At the SevenNet-0 (machine-learned potential) level, Ga<sub>4</sub>Fe<sub>4</sub>N (I4/mmm) shows a volume of 12.4 Å³/atom.
At the r2SCAN level, Cu2PS4 (I-42m) shows a volume of 19.4 Å³/atom.
At the PBEsol level, Cd<sub>4</sub>Hg<sub>2</sub>Se<sub>5</sub>Te (Cm) shows a volume of 29.4 Å³/atom.
At the r2SCAN level, ordered In<sub>3</sub>Te<sub>0.5</sub>Se<sub>1.5</sub>S<sub>2</sub> (P1) shows a volume of 24.7 Å³/atom.
At the HSE06 level, Mg<sub>2</sub>SiSe<sub>4</sub> (Fd-3m) shows a volume of 22.0 Å³/atom.
At the PET-OMat-S (machine-learned potential) level, TiNbMoAl (P4mm) shows a volume of 16.6 Å³/atom.
According to rVV10, NbSn<sub>2</sub>Se<sub>2</sub>S<sub>4</sub> (C2/m) has a volume of 24.1 Å³/atom.
According to r2SCAN, Nb<sub>3</sub>W (P4/mmm) has a volume of 17.3 Å³/atom.
According to r2SCAN, Ru<sub>3</sub>Ni<sub>2</sub>Al<sub>5</sub> (P2/m) has a volume of 12.7 Å³/atom.
According to PBEsol, Pr<sub>2</sub>SOTe (F222) has a volume of 23.6 Å³/atom.
At the r2SCAN level, YAsS (Pnma) shows a volume of 20.9 Å³/atom.
According to r²SCAN+D3(BJ), ordered WS<sub>1.5</sub>Se<sub>0.5</sub> (Pc) has a volume of 18.6 Å³/atom.
At the r2SCAN level, Mg<sub>3</sub>PtPd<sub>2</sub> (P4/mmm) shows a volume of 15.6 Å³/atom.
At the PBEsol level, Cs<sub>2</sub>SeF<sub>4</sub>Cl<sub>2</sub> (I4/m) shows a volume of 28.4 Å³/atom.
In experiments on NbSe2Cl2 (P-1), the volume is 23.68 Å³/atom (diffraction). At the rVV10 level, NbSe<sub>2</sub>Cl<sub>2</sub> (P-1) shows a volume of 24.2 Å³/atom.
According to PET-OMat-S (machine-learned potential), BaSr<sub>2</sub>Zn<sub>4</sub> (Immm) has a volume of 30.9 Å³/atom.
At the BEEF-vdW level, LaRh<sub>4</sub>Hg (F-43m) shows a volume of 18.6 Å³/atom.
At the PBEsol level, Ta<sub>3</sub>WCo<sub>6</sub> (P1) shows a volume of 12.8 Å³/atom.
At the optPBE-vdW level, Ni3AuC (R-3m) shows a volume of 11.5 Å³/atom.
At the r2SCAN level, Sc<sub>2</sub>TiZn<sub>3</sub> (P4/mmm) shows a volume of 17.3 Å³/atom.
According to r²SCAN+D3(BJ), AuRhO<sub>2</sub> (P6<sub>3</sub>/mmc) has a volume of 12.6 Å³/atom.
At the HSE06+D3 level, NaAlP2Se6 (C2) shows a volume of 24.6 Å³/atom.
According to PET-MAD-S 1.6 (machine-learned potential), CaRuGa2 (R-3m) has a volume of 20.1 Å³/atom.
At the HSE06 level, SrAgAl<sub>3</sub>Ga<sub>3</sub> (P4mm) shows a volume of 20.6 Å³/atom.